Calculated properties

When BaMgPO4F [#15] is calculated with TM, the V/N is 13.2 Å^3/atom.

When intermetallic Al3Au4Zn [#123] is calculated with rSCAN, the mean density of states in a window of roughly ±0.2 eV centred on E_F is 0.229 states/eV per atom.

We ran PBEsol+D3 on the sodium gold hydride NaAuH2 [#166] (remark: doubtful) and found that its harmonic mean of the directional hole effective masses is 0.374 m0.

We ran r2SCAN on intermetallic NiNbAl2 [#123] and found that its calculated density is 5.942 g/cm³, its nearest-neighbor distance averaged over all atoms is 2.711 Å, its a is 3.913 Å, its lattice constant c is 3.752 Å and its mean Ni-site bond distance (CN = 12) is 2.729 Å.

We ran LDA on the sodium indium iodide Na3InI6 [#148] (remark: doubtful: it includes the strain energy of another functional's geometry) and found that its formation energy per atom is -1.22 eV/atom.

When the hafnium scandium gallium antimonide HfSc3Ga4Sb4 [#107] is calculated with PET-OMAD-S (machine-learned potential), the V/N is 21.2 Å^3/atom.

When Pb4GeSn3 [Amm2] is calculated with LDA, the mean density of states in a window of roughly ±0.2 eV centred on E_F is 0.183 states/eV per atom.

When Ag2InGaTe4 [I-4] (at 4 GPa) is calculated with HSE06, the calculated energy gap is 1.34 eV. In experiments on AgGa0.5In0.5Te2 (alloy, I-42d), the band gap is 1.12 eV (film, 295 K, optical absorption edge).

When Cd3Zn3Te5Se [#8] is calculated with LDA, the V/N is 28.7 Å^3/atom.

When the zirconium titanium indium boride ZrTi2InB [#123] is calculated with HISS (remark: without LO-TO splitting), the top zone-centre optical mode is 700 cm-1.

When Zr2W2C3 [Imm2] is calculated with r2SCAN+D3(BJ)-ATM+SOC, the formation energy per atom is -0.41 eV/atom.

When Ti2Mo2CN [#44] is calculated with r2SCAN, the mean density of states in a window of roughly ±0.2 eV centred on E_F is 0.700 states/eV per atom, the intraband plasma frequency ω_p (isotropic average) is 4.139 eV and the orientation-averaged ρλ product is 10.18 10⁻¹⁶ Ω m².

We ran r2SCAN on the thallium bismuth fluoride TlBiF4 [#166] (remark: doubtful) and found that its harmonic mean of the directional hole effective masses is 4.479 m0.

We ran r2SCAN+D3(BJ) on the radium aluminum bromide RaAl2Br6 [#146] (remark: without LO-TO splitting) and found that its top zone-centre optical mode is 457 cm-1.

When In2GeSTe2 [#42] is calculated with r2SCAN-L, the mean density of states in a window of roughly ±0.4 eV centred on E_F is 0.389 states/eV per atom.

When intermetallic LaRhGa6 [#123] is calculated with PET-OMAD-S (machine-learned potential), the C44 is 28.24 GPa, the ν_H is 0.358, the longitudinal sound speed in the polycrystalline material is 3.914 km/s, the transverse sound velocity v_t of the polycrystalline aggregate is 1.839 km/s and the elastic-constant Debye temperature T_D is 233.5 K.

We ran SCAN+rVV10 on Ni3Ga2Zn [P-3m1] and found that its formation energy per atom is -0.37 eV/atom.

We ran PBEsol on Cs3TaSe2Po2 [#42] and found that its formation energy per atom is -0.83 eV/atom.

When CaMg2Sb2O8 [#147] is calculated with r2SCAN (remark: without LO-TO splitting), the top zone-centre optical mode is 933 cm-1.

We ran EAM (force field) on intermetallic Ag8Al [#139] (+3% biaxial strain in the (110) plane) and found that its frequency of the lowest Γ-point optical mode (negative values denote imaginary frequencies) is 68.90 cm-1.

We ran HISS on Ga2NP [#160] (+1.5% biaxial strain in the (0001) plane) and found that its calculated energy gap is 0.18 eV.

We ran PET-OMAD-S (machine-learned potential) on the strontium gallium tin germanide Sr3Ga2SnGe [#44] and found that its formation energy per atom is -0.61 eV/atom.

When MoNi2 [P6/mmm] is calculated with MACE-MPA-0 (machine-learned potential), the C44 is 59.98 GPa, the ν_H is 0.342, the longitudinal sound speed in the polycrystalline material is 6.322 km/s, the transverse sound velocity v_t of the polycrystalline aggregate is 3.100 km/s and the elastic-constant Debye temperature T_D is 448.6 K.

When the calcium copper platinum nitride Ca2CuPtN [#123] is calculated with PET-OMat-S (machine-learned potential), the V/N is 18.0 Å^3/atom.